Computed values

BLYP gives rhombohedral NaBiTe2 (sodium bismuth telluride) in R-3m a V/N of 36 Å3/atom.

r2SCAN+D4+SOC gives monoclinic BiSBr (bismuth sulfobromide) in P21/m (-0.8% biaxial strain in the (100) plane) a V/N of 31 Å3/atom. When unstrained BiSBr (Pnma) is measured, the volume is 26.00 Å³/atom (diffraction).

mBEEF gives trigonal Ta2Si (ditantalum silicide) in P-3m1 (-2% biaxial strain in the (10-10) plane) a V/N of 17 Å3/atom.

hybrid DFT (HSE06) predicts that orthorhombic MnPt (platinum manganese) in Pmma has a V/N of 15 Å3/atom. In experiments on MnPt (P4/mmm), the volume is 13.79 Å³/atom (diffraction).

DFT (r2SCAN) gives CuAlTe2 in R3m (+4.5% uniaxial strain along [1-100]) a V/N of 28 Å3/atom.

MACE-MPA-0 (machine-learned potential) gives cubic Be4OSe3 in P-43m a V/N of 14 Å3/atom.

SOGGA gives rhombohedral Li2BaMg2Ge2 (lithium barium magnesium germanide) in R-3m a V/N of 22 Å3/atom. As measured, it has a volume of 22.88 Å³/atom (298 K, diffraction).

BEEF-vdW predicts that tetragonal CdN2Si in I-42d (at 5 GPa) has a V/N of 12 Å3/atom.

hybrid DFT (HSE06) predicts that Ag3PS4 in I-42m has a V/N of 22 Å3/atom. When Ag3PS4 (Pmn21) is measured, the volume is 21.32 Å³/atom (diffraction).

DFT (LDA) predicts that tetragonal Li2O (lithium oxide) in P42/mnm has a V/N of 9 Å3/atom. Measurements on Li2O (Fm-3m) find a volume of 8.18 Å³/atom (diffraction).

r2SCAN+rVV10+SOC gives tetragonal Cl2F2PbRb2 in I4/mmm a V/N of 27 Å3/atom.

DFT (r2SCAN) gives trigonal Hg3SeTe5Zn3 in P3m1 (at 1.5 GPa) a V/N of 30 Å3/atom.

DFT (LDA) predicts that hexagonal ordered Li3As0.5Sb0.5 in P-6m2 has a V/N of 17 Å3/atom.

PET-OMAD-S (machine-learned potential) gives rhombohedral Ca-Pt-Ag compound Ca2Pt3Ag in R-3m a V/N of 19 Å3/atom.

hybrid DFT (HSE06) predicts that orthorhombic Au-Cu compound AuCu in Pmmn (remark: doubtful: it relaxed to a cell whose proportions differ from the given one's by over 8%) has a V/N of 15 Å3/atom. Measurements on AuCu (P4/mmm) find a volume of 14.39 Å³/atom (diffraction).

DFT (PBEsol) gives cubic Ir-Rh-Cd-Pb compound IrRhCdPb in F-43m a V/N of 17 Å3/atom.